Calculated properties

Compound & Symmetry & Case & Theory & Remark & Result & experimental value \\
\hline
SnGeO$_4$ & P2/c & biaxial ε$_∥$ = -1.2%, (100) plane & B3LYP & - & computed energy gap 3.98 eV & - \\
CdCl$_2$ & R$\bar{3}$m & (0001)-plane biaxial strain: +4.5%, cell clamped out of plane & PBE+D4 & - & elastic strain energy 22.42 meV/atom; mean biaxial stress (tension positive) 2.901 GPa & - \\
polar orthorhombic ZrO$_2$ & - & biaxial ε$_∥$ = -0.5%, (001) plane & PBE & doubtful & CBM effective mass 2.09 m0 & - \\
MgZn$_6$O$_7$ & Cm & biaxial ε$_∥$ = +0.5%, (001) plane & PBE & - & computed energy gap 0.92 eV & - \\
GaSc$_3$AlN$_5$ & Cm & - & PET-OMAD-S (machine-learned potential) & - & VRH shear modulus G 133.7 GPa; Hill-averaged Young's modulus 331.2 GPa; Poisson's ratio (Voigt–Reuss–Hill average) 0.239; speed of sound (longitudinal, polycrystalline) 8.943 km s⁻¹; shear sound speed (polycrystalline) 5.238 km s⁻¹; Debye temperature from elastic constants 795.2 K & - \\
InAl$_2$Sb$_3$ & Cm & - & PBE & - & harmonic mean of the directional hole effective masses 0.147 m0 & - \\
Na$_5$Cl$_4$Br & R$\bar{3}$m & - & LDA & - & CBM effective mass 0.36 m0 & - \\
cubic CdF$_2$ & - & biaxial ε$_∥$ = -2.4%, (001) plane & PBEsol & - & minimum optical phonon frequency ω$_{min}$ at the Γ point (imaginary modes negative) 229.7 cm^-1; mean high-frequency relative permittivity 2.913; directionally averaged long-wavelength refractive index 1.707; birefringence Δn (n$_e$ − n$_o$) 0.018 & unstrained CdF2 (Fm-3m): refractive index 1.55 (at 589 nm); unstrained CdF2 (fluorite, Fm-3m): electronic permittivity 2.4 \\
HfSi3O8 & P3 & at 1.5 GPa & WC & - & harmonic mean of the directional hole effective masses 2.232 m0 & - \\
CaTiO$_3$ & Pm$\bar{3}$m & with the lattice vectors of CaZrO$_3$ & PBEsol & doubtful & harmonic mean of the directional hole effective masses 1.302 m0 & - \\
Sc$_3$AlN$_4$ & P2$_1$/m & - & LDA & - & computed energy gap 0.18 eV & - \\
SiGe & R-3m & -1.5% biaxial strain in the (11-20) plane & PBE0@PBE & - & computed E$_g$ (direct) 1.999 eV & - \\
CuMnAs & Pmm2 & biaxial ε$_∥$ = -0.5%, (001) plane & PBEsol & - & density of states N(E) averaged over approximately E$_F$ ± 0.2 eV 0.642 states/eV per atom; spin polarization near the Fermi level 11.44 %; largest on-site spin moment 3.179 Bohr magnetons; elastic strain energy 0.508 meV/atom; mean biaxial stress (tension positive) -0.964 GPa & CuMnAs (Pnma): ordered moment 4.3 μB (for Mn, give or take 0.2, at 6 K, by neutron diffraction, on a single crystal of Cu₀.₉₈Mn₀.₉₆As) \\
Li2Al2SiGe3O12 & P1 & +1.6% uniaxial strain along [100] & HSE06@PBE & - & computed E$_g$ (direct) 5.502 eV & - \\
CdTl$_2$SnSb$_4$ & Cm & - & PET-OMAD-S (machine-learned potential) & - & VRH shear modulus G 16.97 GPa; Hill-averaged Young's modulus 44.36 GPa; Poisson's ratio (Voigt–Reuss–Hill average) 0.307; speed of sound (longitudinal, polycrystalline) 3.036 km s⁻¹; shear sound speed (polycrystalline) 1.601 km s⁻¹; Debye temperature from elastic constants 162.4 K & - \\
MoFe$_3$Ge$_4$ & R3 & - & MACE-MPA-0 (machine-learned potential) & - & cell volume per atom 13.6 A^3/atom & - \\
Mo$_4$Se$_7$Te & Cm & uniaxially strained by +2% along [001], zero transverse strain & GFN1-xTB (tight binding) & - & computed E$_g$ (direct) 1.102 eV & - \\
SrGaGeH & P3m1 & - & PBEsol & without LO-TO splitting & highest optical phonon frequency at Γ 1095 cm^-1 & - \\
Sn & P6$_3$/mmc & - & GFN1-xTB (tight binding) & - & minimum optical phonon frequency ω$_{min}$ at the Γ point (imaginary modes negative) 24.38 cm^-1 & - \\
Hf$_3$Ta$_3$BC$_5$ & Cm & - & PBE & - & density of states N(E) averaged over approximately E$_F$ ± 0.4 eV 0.264 states/eV per atom & - \\
Ge$_2$SnSiO$_8$ & Pmmm & - & SevenNet-0 (machine-learned potential) & - & cell volume per atom 10.1 A^3/atom & - \\
WN & P6$_3$/mmc & - & WC & - & computed energy gap 0.00 eV & - \\
PbSnSTe & Pmmn & -1.2% uniaxial strain along [001] & PET-OMat-S (machine-learned potential) & - & minimum optical phonon frequency ω$_{min}$ at the Γ point (imaginary modes negative) -42.79 cm^-1 & - \\
rutile TiO2 & P42/mnm & +1% uniaxial strain along [001] & PBEsol & - & computed energy gap 1.81 eV & unstrained TiO2 (rutile, P42/mnm): band gap 3.0 eV (direct) \\
BiFeO3 & R3c & - & PBEsol & not the ground state & density of states N(E) averaged over approximately E$_F$ ± 0.2 eV 0.587 states/eV per atom; spin polarization near the Fermi level -63.68 %; largest on-site spin moment 2.598 Bohr magnetons & ordered moment 3.7 μB (perovskite, for Fe, neutron diffraction) \\
LiCrS$_2$ & C2/m & biaxial ε$_∥$ = -0.8%, (001) plane & HSE06 & - & net magnetization 0.00 μB per atom & - \\
Zn$_2$SeTe & Pm & Pm chemical order, 44% hetero-pairs & LDA & doubtful: it includes the strain energy of another functional's geometry & E$_f$ -0.49 eV per atom & - \\
ZnGeO2 & Cmc21 & at 3 GPa & LDA & - & computed energy gap 1.53 eV & - \\
rhombohedral Al$_4$C$_3$ & - & biaxial ε$_∥$ = +3%, (0001) plane & PET-MAD-S 1.6+D3(BJ) (machine-learned potential) & - & cell volume per atom 12.0 A^3/atom & unstrained Al4C3 (R-3m): volume 11.42 Å³/atom (diffraction) \\
rock-salt RbBr & Fm-3m & +1% biaxial strain in the (001) plane & PBEsol & - & harmonic mean of the directional hole effective masses 1.368 m0; elastic strain energy 0.782 meV/atom; mean biaxial stress (tension positive) 0.339 GPa & - \\
TaWS$_4$ & - & 2D slab, isotropic in-plane strain of +2.4% & PBE & - & workfunction 5.90 eV & - \\
PtPd3Si4 & P4mm & - & PBE & - & a 3.404 Å; lattice constant c 10.06 Å; crystallographic density D$_x$ 8.928 g/cm3; average nearest-neighbor distance 2.466 Å & - \\